Computed values

Formula & Symmetry & System & Method & Result & expt. \\
\hline
Cl$_{6}$Li$_{2}$RbY & R$\bar{3}$ & +5.4% shear strain between [0001] and [1-100] & r²SCAN & lowest zone-center optical phonon frequency (negative if imaginary) 38.27 cm^-1 & - \\
CdCl$_{6}$PTl & P312 & - & GW (G₀W₀@PBEsol) & calculated smallest valence-to-conduction band gap at the same k-point 4.161 eV & - \\
Co$_{2}$CrIn Heusler alloy & - & on the lattice of TiCo2In & r²SCAN+rVV10 & near-Fermi-level density of states (DOS, window half-width ≈ 0.2 eV) 1.303 states/eV per atom; average Fermi velocity 1.759 10⁵ m/s; degree of spin polarisation around E$_{F}$ -7.34 %; maximum spin magnetic moment on a single atom 2.391 μB & - \\
TaW$_{3}$ & Pm$\bar{3}$n & - & LDA & calculated E$_{gap}$ 0.00 eV & - \\
O$_{8}$Ru$_{4}$Ti & C2/m & - & PBEsol & average volume per atom 11.4 Å³/atom & - \\
Ge$_{2}$LaRh$_{2}$ & I4/mmm & - & r²SCAN & near-Fermi-level density of states (DOS, window half-width ≈ 0.2 eV) 0.499 states/eV per atom; direction-averaged Drude plasma frequency 4.059 eV; Drude ħω_p (ab-plane component) 3.241 eV; free-carrier plasma energy in the c direction 5.331 eV; ⟨ρλ⟩ (orientational average) 16.65 10⁻¹⁶ Ω m²; basal-plane ρλ 23.24 10⁻¹⁶ Ω m² & - \\
Al$_{2}$N$_{3}$Sc & P$\bar{6}$m2 & -1.5% uniaxial strain along [1-100] & r²SCAN & E$_{strained}$ − E$_{unstrained}$ 1.347 meV atom⁻¹; uniaxial stress (tension positive) -2.446 GPa & - \\
ordered AlSCl$_{0.5}$Br$_{0.5}$ & Cm & - & rVV10 & calculated E$_{gap}$ 3.16 eV & - \\
ordered ZrPtGe$_{0.5}$Sn$_{0.5}$ & R3m & - & PBEsol & C13 101.1 GPa; C33 256.3 GPa; C44 60.70 GPa; Hill-averaged Poisson ratio 0.310; longitudinal acoustic velocity (polycrystalline average) 4.798 km s⁻¹; S-wave velocity of the polycrystalline material 2.515 km s⁻¹ & - \\
Ag$_{5}$Sr & P6/mmm & +3% biaxial strain in the (11-20) plane & PBEsol & average volume per atom 21.5 Å³/atom & unstrained Ag5Sr (P6/mmm): volume = 21.29 Å³/atom (diffraction) \\
PtS$_{4}$Ti & P$\bar{3}$m1 & - & optB88-vdW & lowest zone-center optical phonon frequency (negative if imaginary) 36.14 cm^-1 & - \\
F$_{4}$LiRh & Cmmm & +2.4% uniaxial strain along [010] & SG4 & average volume per atom 11.8 Å³/atom & - \\